DFT results

We ran PBEsol on CaF2 (P42/mnm) (remark: without LO-TO splitting) and found that its top zone-centre optical mode is 429 cm⁻¹. Measurements on CaF2 (fluorite, Fm-3m) find a highest zone-centre phonon of 323 cm⁻¹ (single crystal, 300 K, Raman spectroscopy).
When Fr4ZnAs2 (R-3m) is calculated with PBEsol, the volume is 45 Å³/atom.
When LiIrTe2 (P-3m1) is calculated with r2SCAN, the formation energy per atom is -0.6 eV per atom.
We ran WC on PdAgSn4 (P4/mmm) and found that its formation energy per atom is -0.2 eV per atom.
We ran r2SCAN on In3Al2P4Sb (R3m) (biaxially strained by +3% in the (0001) plane) and found that its strain energy is 19.00 meV per atom and its mean in-plane normal stress in the tension-positive convention is 3.845 GPa.
We ran r2SCAN on CdZn2Se3 (P3m1) (remark: without LO-TO splitting) and found that its top zone-centre optical mode is 239 cm⁻¹.
When Cu2GeS3 (Imm2) is calculated with PET-OMat-S (machine-learned potential), the formation energy per atom is -0.3 eV per atom. As measured, Cu2GeS3 (Cc) has a formation enthalpy of -214 kJ/mol (by electromotive force measurements).
When Ti3Ta3Al2C4 (P-3m1) is calculated with r2SCAN+SOC, the formation energy per atom is -0.8 eV per atom.